* Rb3ScBr6 in R-3: DSH theoretical smallest direct gap 7.272 eV
* CaSn2S3 in P-3m1: PBEsol (remark: without LO-TO splitting) highest zone-center phonon 255 cm⁻¹
* Sr3Hf3Sb2P4 in P-1: PBEsol density of states within about 0.4 eV of the Fermi level 0.245 states/eV per atom, shear modulus (Hill average) 41.55 GPa, Young's modulus (Hill average) 104.3 GPa, Poisson's ratio (Hill average) 0.256, longitudinal speed of sound in a polycrystal 4.349 km/s, transverse speed of sound in a polycrystal 2.492 km/s
* germanium(II) telluride in R-3m: LDA volume 26.8 Å³ per atom; vs experiment: GeTe (Fm-3m): volume 27.27 Å³/atom (diffraction)
* LaRuGe in P4/nmm: HISS density of states within about 0.4 eV of the Fermi level 0.568 states/eV per atom
* LaO2 in Immm: r2SCAN lattice constant a 3.734 Å, lattice constant b 4.409 Å, lattice constant c 11.99 Å, density 5.750 g/cm³, mean distance to the nearest neighbour 2.079 Å
* PdAl2 in Fm-3m: LDA formation energy -0.65 eV per atom
* HgMgSe2 in Pmc21: LDA volume 27.3 Å³ per atom
* MnFe2CuN in P4/mmm: r2SCAN lowest optical phonon at the zone centre (negative if imaginary) 144.1 cm⁻¹
* BaSrAgBi in F-43m, P = 6 GPa: HSE06 (remark: doubtful: the gap is so narrow that the bands may be crossed or inverted) theoretical band gap 0.11 eV
* Hf2O in P-3m1: r2SCAN phonon-limited resistivity at 300 K 22.4 μΩ cm
* WHfSi2 in Imm2: HSE06 density of states within about 0.2 eV of the Fermi level 0.309 states/eV per atom, mean Fermi velocity 5.927 10⁵ m/s